When a neutral aluminum-site vacancy in strontium aluminum niobate in I4/m (calculated in a cell of 40 atoms) is calculated with HSE, the calculated maximum bandgap in the neighbourhood of the Fermi energy is 3.206 eV, the calculated energy gap between occupied and unoccupied states is 0.000 eV and the maximum spin magnetic moment on a single atom is 0.411 μ_B.
When neutral chromium on the indium site in a sheet of InCrS3 (calculated in a cell of 20 atoms) is calculated with HSE, the calculated maximum bandgap in the neighbourhood of the Fermi energy is 2.071 eV, the calculated energy gap between occupied and unoccupied states is 2.071 eV, the total magnetization of the cell is 15 μ_B and the maximum spin magnetic moment on a single atom is 3.022 μ_B.
We ran GGA-PBEsol on a neutral fluorine-site vacancy (1-fold site) in Pb7F12Cl2 in P-6 (calculated in a cell of 42 atoms) and found that its calculated maximum bandgap in the neighbourhood of the Fermi energy is 2.783 eV and its calculated energy gap between occupied and unoccupied states is 0.347 eV.
When MgZn5Se2Te4 in P3m1 is calculated with GGA-PBEsol, the calculated maximum bandgap in the neighbourhood of the Fermi energy is 0.698 eV and the calculated energy gap between occupied and unoccupied states is 0.698 eV.
When In substituting for Al (4-fold site) in Ca2Al2O5 in Fmmm (1 in 8) is calculated with r2SCAN+D3(BJ), the calculated maximum bandgap in the neighbourhood of the Fermi energy is 3.208 eV and the calculated energy gap between occupied and unoccupied states is 3.208 eV.
When a substitutional cadmium impurity at the niobium site (site 1 of 2) in niobium trisulfide-I in P-1 (1 in every 8 substituted) is calculated with r2SCAN+rVV10, the calculated maximum bandgap in the neighbourhood of the Fermi energy is 0.359 eV and the calculated energy gap between occupied and unoccupied states is 0.000 eV. As measured, undoped NbS3 (P-1) has a band gap of 1.0 eV (photoconduction edge).
We ran N12-SX on a substitutional sodium impurity at the strontium site in strontium metatantalate in Pnma (1 in every 4 substituted) (remark: doubtful: a hybrid seldom loses a moment, so this one has probably kept a false state from its start) and found that its calculated maximum bandgap in the neighbourhood of the Fermi energy is 4.806 eV, its calculated energy gap between occupied and unoccupied states is 0.000 eV, its total magnetization of the cell is 0.000 μ_B and its maximum spin magnetic moment on a single atom is 0.007 μ_B. Measurements on undoped SrTa2O6 (Pnma) find a band gap of 4.4 eV (powder, diffuse-reflection absorption spectroscopy).
We ran HSE on a neutral Se vacancy (site 3 of 6) in Cd5Hg3Se6Te2 in P1 (32-atom cell) and found that its calculated maximum bandgap in the neighbourhood of the Fermi energy is 1.240 eV and its calculated energy gap between occupied and unoccupied states is 1.240 eV.
When Fe substituting for Cu in CuC2N3 in Cmcm (1 in 6) is calculated with HSE06+D3(BJ) (remark: doubtful), the calculated maximum bandgap in the neighbourhood of the Fermi energy is 1.301 eV, the total magnetization of the cell is 3 μ_B and the maximum spin magnetic moment on a single atom is 2.886 μ_B.
When a substitutional antimony impurity at the selenium site (site 1 of 3) in wurtz-stannite MgCu2SiSe4 (1 in every 16 substituted) is calculated with B3LYP (remark: doubtful), the calculated maximum bandgap in the neighbourhood of the Fermi energy is 0.940 eV.
When a neutral Mg-on-Pb antisite (site 1 of 2) in MgPb4Se5 in C2/m (30-atom cell) is calculated with GGA-PBEsol, the calculated maximum bandgap in the neighbourhood of the Fermi energy is 0.683 eV and the calculated energy gap between occupied and unoccupied states is 0.683 eV.
We ran DD-r2SCANH on a substitutional mercury impurity at the lithium site in lithium oxide in Fm-3m (1 in every 32 substituted) (remark: doubtful) and found that its calculated maximum bandgap in the neighbourhood of the Fermi energy is 3.147 eV. In experiments on undoped Li2O (Fm-3m), the band gap is 8.0 eV.
We ran HSE06+D3(BJ) on ordered GaTe0.125Se0.625S0.25 in P1 and found that its calculated maximum bandgap in the neighbourhood of the Fermi energy is 1.385 eV and its calculated energy gap between occupied and unoccupied states is 1.385 eV.
We ran HSE on the neutral nitrogen self-interstitial in ordered Sc0.125In0.75Ga0.125N in Pm (calculated in a cell of 32 atoms) and found that its calculated maximum bandgap in the neighbourhood of the Fermi energy is 0.840 eV, its calculated energy gap between occupied and unoccupied states is 0.840 eV, its total magnetization of the cell is 1 μ_B and its maximum spin magnetic moment on a single atom is 0.307 μ_B.
When a neutral gallium-site vacancy (site 3 of 4) in ordered Ga0.8Al0.2P0.4As0.6 in P1 (calculated in a cell of 30 atoms) is calculated with HSE, the calculated maximum bandgap in the neighbourhood of the Fermi energy is 1.490 eV, the calculated energy gap between occupied and unoccupied states is 0.000 eV and the maximum spin magnetic moment on a single atom is 0.201 μ_B.
We ran DD-RSH-CAM on ordered GeS0.5Se1.5 in Cm and found that its calculated maximum bandgap in the neighbourhood of the Fermi energy is 2.671 eV and its calculated energy gap between occupied and unoccupied states is 2.671 eV.
We ran HSE on a neutral nitrogen-site vacancy (next to 2 Ge, 1 Hf and 1 Si) in HfGe3Si2N8 in R3m (calculated in a cell of 28 atoms) and found that its calculated maximum bandgap in the neighbourhood of the Fermi energy is 0.809 eV and its calculated energy gap between occupied and unoccupied states is 0.000 eV.
When Sn5PbSiO8 in P-4m2 (middle pair) is calculated with r2SCAN+rVV10+SOC, the calculated maximum bandgap in the neighbourhood of the Fermi energy is 1.504 eV and the calculated energy gap between occupied and unoccupied states is 1.504 eV.
When a substitutional gold impurity at the mercury site in TlHgAsS3 in Cmce (1 in every 4 substituted) is calculated with HSE, the calculated maximum bandgap in the neighbourhood of the Fermi energy is 0.958 eV and the calculated energy gap between occupied and unoccupied states is 0.000 eV.
When a substitutional copper impurity at the cadmium site in ordered Mg0.5Cd0.5I2 in R-3m (1 in every 4 substituted) is calculated with HSE06+D3(BJ), the calculated maximum bandgap in the neighbourhood of the Fermi energy is 1.641 eV, the calculated energy gap between occupied and unoccupied states is 1.224 eV, the total magnetization of the cell is 1 μ_B and the maximum spin magnetic moment on a single atom is 0.415 μ_B.
We ran HISS on Na2NiPbO4 in P2/m and found that its calculated maximum bandgap in the neighbourhood of the Fermi energy is 2.878 eV, its calculated energy gap between occupied and unoccupied states is 2.878 eV and its maximum spin magnetic moment on a single atom is 1.774 μ_B.
When CaSnS2 in P4/nmm is calculated with HSE (remark: doubtful: the k-points may have missed a band edge, or a crossing of bands), the calculated maximum bandgap in the neighbourhood of the Fermi energy is 0.880 eV and the calculated energy gap between occupied and unoccupied states is 0.880 eV.
When substitutional rhenium (site 1 of 2) in germanium in P43212 (1 in every 48 substituted) is calculated with HSE (remark: doubtful), the calculated maximum bandgap in the neighbourhood of the Fermi energy is 0.456 eV and the calculated energy gap between occupied and unoccupied states is 0.456 eV.
When B1 silver chloride is calculated with r2SCAN+rVV10, the calculated maximum bandgap in the neighbourhood of the Fermi energy is 1.417 eV and the calculated energy gap between occupied and unoccupied states is 1.417 eV. When it is measured, the band gap is 3.2 eV (rock-salt, 300 K, indirect).
We ran r2SCAN+D3(BJ)-ATM on a substitutional vanadium impurity at the tin site in Sn2GeS2Se4 in C2/m (1 in every 6 substituted) and found that its calculated maximum bandgap in the neighbourhood of the Fermi energy is 0.277 eV and its calculated energy gap between occupied and unoccupied states is 0.000 eV.
When a substitutional gold impurity at the platinum site (site 2 of 2) in PtSi3As2 in P1 (1 in every 6 substituted) is calculated with HSE, the calculated maximum bandgap in the neighbourhood of the Fermi energy is 0.503 eV and the calculated energy gap between occupied and unoccupied states is 0.000 eV.
We ran r²SCAN on a neutral tin-site vacancy in a sheet of SnTeS4 (calculated in a cell of 36 atoms) and found that its calculated maximum bandgap in the neighbourhood of the Fermi energy is 0.786 eV and its calculated energy gap between occupied and unoccupied states is 0.225 eV.
We ran HSE on ordered Cd0.5Zn0.5S0.75Se0.25 in R3m and found that its calculated maximum bandgap in the neighbourhood of the Fermi energy is 1.499 eV and its calculated energy gap between occupied and unoccupied states is 1.499 eV.
When a substitutional strontium impurity at the magnesium site in MgVO2 in I41/amd (1 in every 8 substituted) is calculated with HSE, the calculated maximum bandgap in the neighbourhood of the Fermi energy is 2.015 eV, the calculated energy gap between occupied and unoccupied states is 2.015 eV, the total magnetization of the cell is 0.001 μ_B and the maximum spin magnetic moment on a single atom is 2.595 μ_B.
We ran r²SCAN on a substitutional tin impurity at the antimony site (site 2 of 2) in MgSb4Te7 in P-3m1 (1 in every 12 substituted) and found that its calculated maximum bandgap in the neighbourhood of the Fermi energy is 0.394 eV and its calculated energy gap between occupied and unoccupied states is 0.000 eV.
When a neutral selenium-site vacancy (4-fold site) in lanthanum(III) selenide in P21/m (calculated in a cell of 30 atoms) is calculated with GGA-PBEsol, the calculated maximum bandgap in the neighbourhood of the Fermi energy is 0.614 eV and the calculated energy gap between occupied and unoccupied states is 0.000 eV. Measurements on undoped La2Se3 (I-43d) find a band gap of 2.3 eV.
We ran HSE on In3P2As in P-4m2 and found that its calculated maximum bandgap in the neighbourhood of the Fermi energy is 0.994 eV and its calculated energy gap between occupied and unoccupied states is 0.994 eV.